First-principles data

| Compound | Symmetry | expt. | Theory | Remark | V/N [Å^3/atom] |
|---|---|---|---|---|---|
| BaH2 | Pnma | volume = 18.54 Å³/atom (diffraction) | r2SCAN | - | 18.4 |
| GeSi2Sn | P4/mmm | - | PET-OMAD-S (machine-learned potential) | - | 19.6 |
| TaNbMo2O8 | P-1 | - | PET-OMat-S (machine-learned potential) | - | 11.4 |
| barium sulfide (BaS2) | Cmcm | BaS2 (C2/c): volume = 29.04 Å³/atom (diffraction) | PET-OMat-S (machine-learned potential) | - | 33.7 |
| TaMoS4 | Pm | - | optB88-vdW | - | 19.0 |
| Cs2F5GaHLi | Cm | - | PBE | - | 18.3 |
| rubidium palladium carbide (Rb2PdC2) | P-3m1 | volume = 26.30 Å³/atom (diffraction) | PBE | - | 27.2 |
| Pt | Fm-3m | volume = 15.09 Å³/atom (diffraction) | CHGNet 0.3.0 (machine-learned potential) | - | 15.7 |
| CGePb2 | R3m | - | PET-OMat-S (machine-learned potential) | - | 26.1 |
| GeSi2 | P3m1 | - | PET-MAD-S 1.6 (machine-learned potential) | - | 21.0 |
| La-Gd-Pt-Bi compound La3GdPt4Bi4 | P-43m | - | SevenNet-0+D3(BJ) (machine-learned potential) | - | 26.6 |
| Ba2CaNSb | P4/mmm | - | MACE-MPA-0+D3(BJ) (machine-learned potential) | - | 29.3 |
| AsB5GaN5 | P1 | - | PBE+D3(BJ) | doubtful: it relaxed to a cell whose proportions differ from the given one's by over 8% | 12.3 |
| zinc cadmium telluride (ZnCdTe2) | P4/mmm | - | r2SCAN | - | 26.0 |
| sodium copper molybdenum nitride (NaCuMoN2) | P-4m2 | - | PET-OMAD-S (machine-learned potential) | - | 14.4 |
| rock-salt TiN | Fm-3m | volume = 9.51 Å³/atom (diffraction) | PBE | - | 9.6 |